Simulation summary

With HISS, we obtain for the (110) surface plane of Fe$_{3}$CoPt$_{4}$ intermetallic (P4/mmm) (9.5 Å film) a calculated E$_{g}$ of 0.0 eV. Calculations on Se$_{\mathrm{In}}$ in CuAu-ordered InCuS$_{2}$ (P$\bar{4}$m2) (1 in 8) with HSE06 hybrid DFT yield a calculated widest DOS gap near the Fermi level E$_{F}$ of 0.788 eV, a calculated HOMO-LUMO gap of 0.357 eV, a net spin magnetisation per cell of 1 μB and a max. atomic spin moment m$_{s}$ of 0.284 μB. In the lab, undoped InCuS2 (I-42d) shows a band gap of 1.5 eV (optical absorption and thermoreflectance). Calculations on neutral Vac$_{\mathrm{Pd}}$ (site 3 of 3) in Lu$_{3}$Pd$_{4}$ intermetallic (R$\bar{3}$) (28-atom cell, Lu-rich) with DFT (PBEsol) yield a formation energy of 0.2 eV. Calculations on Ca5Al4 (C2/m) with r2SCAN meta-GGA yield a DOS within ~0.4 eV of E$_{F}$ of 0.668 states/eV per atom. With HSE06 hybrid DFT, we obtain for the (010) surface plane of BaAuBiSe$_{3}$ (barium gold bismuth selenide) (P2$_{1}$/m) (6.4 Å film) (remark: doubtful: the cells may differ in a second way, such as a distortion that only some of them made, so their differences needn't come from the stated change) an ionization energy of 4.7 eV. Calculations on CaPb2Te3 (P-3m1) with DFT-LDA yield a hole effective mass (harmonic mean over directions) of 0.181 m_e. Calculations on neutral Bi$_{\mathrm{i}}$ in CaBi intermetallic (P4/mmm) (32-atom cell) with DFT (PBEsol) yield a DOS within ~0.4 eV of E$_{F}$ of 0.352 states/eV per atom. Calculations on CuAg$_{4}$ intermetallic (Immm) with DFT (PBEsol) yield a DOS within ~0.4 eV of E$_{F}$ of 0.270 states/eV per atom. With HSE06 hybrid DFT, we obtain for the (110) surface plane of Ta$_{8}$Au intermetallic (I4/mmm) (13.6 Å film) a WF of 4.8 eV. With r2SCAN meta-GGA, we obtain for Cd3Ga2HfO8 (P1) a length of lattice vector a of 3.349 angstrom, a unit cell dimension b of 6.001 angstrom and a unit-cell edge length c of 9.159 angstrom. Calculations on Pb2Sn2S2TeSe (C2/m) with PET-OMat-S (machine-learned potential) yield a polycrystalline shear modulus in the Voigt-Reuss-Hill approximation of 18.58 GPa, a Young's modulus (Voigt–Reuss–Hill average) of 46.39 GPa, a maximum phonon frequency at Γ (simulation cell) of 210.6 1/cm, a ν (Hill average) of 0.248, a polycrystalline longitudinal sound velocity of 2.891 km/s and a transverse sound velocity v$_{t}$ of the polycrystalline aggregate of 1.673 km/s. With DFT (PBEsol), we obtain for Ir$_{4}$CuAl$_{5}$ intermetallic (P4/mmm) a DOS within ~0.4 eV of E$_{F}$ of 0.241 states/eV per atom. With r2SCAN meta-GGA, we obtain for CaPbBa$_{2}$Se$_{3}$S (P1) a hole effective mass (harmonic mean over directions) of 0.622 m_e. With DFT (PBEsol), we obtain for TiPtO4 (I41md) an elastic stiffness coefficient c$_{13}$ of 204.8 GPa, an elastic stiffness coefficient c$_{33}$ of 411.2 GPa, an elastic stiffness coefficient c$_{44}$ of 96.51 GPa, a ν (Hill average) of 0.350, a polycrystalline longitudinal sound velocity of 6.629 km/s and a transverse sound velocity v$_{t}$ of the polycrystalline aggregate of 3.180 km/s. Calculations on MgGe$_{2}$O$_{5}$ (Pbam) with HSE06 hybrid DFT yield a calculated E$_{g}$ of 4.8 eV. Calculations on the (001) surface plane of TaV$_{2}$Si$_{6}$ (tantalum vanadium silicide) (C222) (6.4 Å film) with r2SCAN+SOC yield a WF of 4.3 eV. With r2SCAN meta-GGA, we obtain for neutral Vac$_{\mathrm{Cu}}$ in SnHgCu$_{2}$Se$_{2}$Te$_{2}$ (Fmm2) (32-atom cell, from the pure elements) a formation energy of 0.4 eV. With PET-OMat-S (machine-learned potential), we obtain for TaRhCu$_{4}$ intermetallic (F$\bar{4}$3m) a cell volume per atom of 13 Å³ per atom. Calculations on neutral Vac$_{\mathrm{Ru}}$ in RuOsTe$_{4}$ (ruthenium osmium telluride) (P2/m) (24-atom cell) with BEEF-vdW yield a calculated HOMO-LUMO gap of 0.000 eV. Calculations on the (11$\bar{2}$0) surface plane of ordered MgSe$_{0.5}$Te$_{0.5}$ (P3m1) (13.2 Å film) with HSE06 hybrid DFT yield an ionization energy of 6.4 eV. Calculations on the (110) surface plane of TlCu$_{3}$Se$_{2}$ (thallium copper selenide) (C2/m) (11.1 Å film) with HISS+SOC yield a calculated direct band gap of 1.872 eV. With vdW-DF2, we obtain for Se$_{\mathrm{In}}$ (site 1 of 2) in InSb-IV (Cmcm) (1 in 12) (remark: doubtful: it includes the strain energy of another functional's geometry) a substitution energy of -0.9 eV. With HISS, we obtain for neutral Sc$_{\mathrm{i}}$ in Sc$_{5}$As$_{4}$Se (I4/m) (30-atom cell) a DOS within ~0.4 eV of E$_{F}$ of 0.343 states/eV per atom. Calculations on Zn$_{\mathrm{Al}}$ in NiCu$_{2}$Al intermetallic (P4/mmm) (12.5% Zn) with DFT-LDA yield a DOS within ~0.4 eV of E$_{F}$ of 0.406 states/eV per atom.